Simulation summary

Task: estimate the TM result for FrCuO2 (Cmcm) (remark: doubtful: it includes the strain energy of another functional's geometry).
Answer: enthalpy of formation -0.98 eV per atom

Task: estimate the HISS result for the (010) surface of Au2Al (Cmc21) (8.9 Å film) (remark: doubtful: it includes the strain energy of another functional's geometry).
Answer: surface formation energy 1.24 J m-2

Q: What does evGW@r2SCAN give for černýite (Cu2CdSnS4) (remark: doubtful)?
A: The calculated max. energy gap near E_F is 0.231 eV.
In experiments on it, the band gap is 1.38 eV.

Task: estimate the PBEsol result for a neutral vacancy on the Sb sublattice in ordered GaAs0.5Sb0.5 (P2_1) (vs. pure elements, 32 atoms/cell).
Answer: energy of formation 0.68 eV

Task: estimate the PBEsol+DMFT result for Bi incorporated on the Sb sublattice in Fe1 Sb3 Zr5 (P6_3/mcm) (on 1 of 12 sublattice sites).
Answer: largest instantaneous d-electron local moment 1.977 μ_B

Q: What does PBEsol give for O4 Sc2 Zn1 (Fd-3m)?
A: The ⟨ε_∞⟩ is 4.554, the isotropically averaged refractive index n(λ → ∞) is 2.134 and the optical birefringence (extraordinary minus ordinary) is 0.000.

Task: estimate the LDA result for MgPb2S3 (P-3m1).
Answer: harmonic average of the effective mass of holes over crystal directions 0.233 m₀

Task: estimate the r²SCAN result for the (100) surface of Co5Pt2 (C2/m) (8.0 Å film).
Answer: WF 4.55 eV